Formula	Space group	System	Functional	Remark	Result	measured
tetragonal AlLaSrO4	I4mm, #107	-	PBEsol	-	lowest Γ-point phonon frequency excluding acoustic modes (imaginary reported as negative) 119.8 cm⁻¹; mean electronic dielectric constant ε∞ 4.356; direction-averaged n(0) 2.087; optical birefringence (extraordinary minus ordinary) 0.023	AlLaSrO4 (alloy, I4/mmm): refractive index 1.9754 (in the basal plane, ellipsometry at 488 nm); AlLaSrO4 (tetragonal, I4/mmm): electronic permittivity 4.2 (along c, infrared reflectance)
hexagonal SnTi	P6_3/mmc, #194	-	MACE-MPA-0 (machine-learned potential)	-	lowest Γ-point phonon frequency excluding acoustic modes (imaginary reported as negative) 46.43 cm⁻¹	-
Li2SrTa2Se7	I4/mmm	-	MACE-MPA-0 (machine-learned potential)	-	lowest Γ-point phonon frequency excluding acoustic modes (imaginary reported as negative) -71.52 cm⁻¹	-
orthorhombic Zn4Cu2AuCo	Pmmm, #47	-	SevenNet-l3i5 (machine-learned potential)	-	lowest Γ-point phonon frequency excluding acoustic modes (imaginary reported as negative) 76.13 cm⁻¹	-
monoclinic Nb2TaK3O9	Cm, #8	-	SevenNet-0 (machine-learned potential)	-	lowest Γ-point phonon frequency excluding acoustic modes (imaginary reported as negative) 85.98 cm⁻¹	-
1T-TaSe2	-	-2.25% biaxial strain in the (0001) plane	r²SCAN+rVV10	-	lowest Γ-point phonon frequency excluding acoustic modes (imaginary reported as negative) 154.1 cm⁻¹	-
tetragonal In4P2AsSb	P-4m2, #115	-	PBE+D4	-	lowest Γ-point phonon frequency excluding acoustic modes (imaginary reported as negative) 49.93 cm⁻¹	-
Fe2CoAl	P4/mmm	-	PET-OMat-S (machine-learned potential)	-	lowest Γ-point phonon frequency excluding acoustic modes (imaginary reported as negative) 185.1 cm⁻¹	-
trigonal ScYBi2O6	P3m1, #156	-	SevenNet-l3i5 (machine-learned potential)	-	lowest Γ-point phonon frequency excluding acoustic modes (imaginary reported as negative) 44.65 cm⁻¹	-
cubic NaRbSe	F-43m, #216	-	SCAN	-	lowest Γ-point phonon frequency excluding acoustic modes (imaginary reported as negative) 92.87 cm⁻¹	-
tetragonal HfSi4Ge5	I-4m2, #119	-	r²SCAN	-	lowest Γ-point phonon frequency excluding acoustic modes (imaginary reported as negative) 13.25 cm⁻¹	-
orthorhombic CrCoF4	Cmmm, #65	-	SevenNet-l3i5 (machine-learned potential)	-	lowest Γ-point phonon frequency excluding acoustic modes (imaginary reported as negative) -114.4 cm⁻¹	-
tetragonal PbMg2P2	P-4m2, #115	-	PBE	-	lowest Γ-point phonon frequency excluding acoustic modes (imaginary reported as negative) 74.60 cm⁻¹	-
monoclinic Ge5HfN8	Pm, #6	-	PET-OMat-S (machine-learned potential)	-	lowest Γ-point phonon frequency excluding acoustic modes (imaginary reported as negative) 61.34 cm⁻¹	-
tetragonal ScYN2	I4_1/amd, #141	-	PET-OMat-S+D3(BJ) (machine-learned potential)	-	lowest Γ-point phonon frequency excluding acoustic modes (imaginary reported as negative) 70.89 cm⁻¹	-
cubic PbZrBa2O6	Fm-3m, #225	at 5 GPa	PBE	doubtful	lowest Γ-point phonon frequency excluding acoustic modes (imaginary reported as negative) -108.9 cm⁻¹	-
NbBSn2	R3m	-	PET-OMat-S (machine-learned potential)	-	lowest Γ-point phonon frequency excluding acoustic modes (imaginary reported as negative) 52.48 cm⁻¹	-
insoluble anhydrite (CaSO4)	-	-	MACE-MPA-0 (machine-learned potential)	-	lowest Γ-point phonon frequency excluding acoustic modes (imaginary reported as negative) 67.38 cm⁻¹	-
Pb4SSeTe2	R3m	-	PET-OMAD-S (machine-learned potential)	-	lowest Γ-point phonon frequency excluding acoustic modes (imaginary reported as negative) 30.29 cm⁻¹	-
rhombohedral Al2AsSb	R3m, #160	-	LDA	-	lowest Γ-point phonon frequency excluding acoustic modes (imaginary reported as negative) 57.20 cm⁻¹	-
hexagonal AlAs	P6_3mc, #186	on the lattice of AlP	r²SCAN+D3(BJ)	-	lowest Γ-point phonon frequency excluding acoustic modes (imaginary reported as negative) 59.18 cm⁻¹; mean electronic dielectric constant ε∞ 7.963	unstrained AlAs (F-43m): electronic permittivity 8.5
wurtzite BeO	P63mc	+2.4% biaxial strain in the (10-10) plane, other dimensions held	revPBE+D3(BJ)	doubtful	lowest Γ-point phonon frequency excluding acoustic modes (imaginary reported as negative) 358.3 cm⁻¹	-
TiMoCu2	P4mm	-	MACE-MPA-0 (machine-learned potential)	-	lowest Γ-point phonon frequency excluding acoustic modes (imaginary reported as negative) 117.1 cm⁻¹	-
rhombohedral InGaPSb	R3m, #160	+1.6% uniaxial strain along [0001]	PBEsol	-	lowest Γ-point phonon frequency excluding acoustic modes (imaginary reported as negative) 49.00 cm⁻¹	-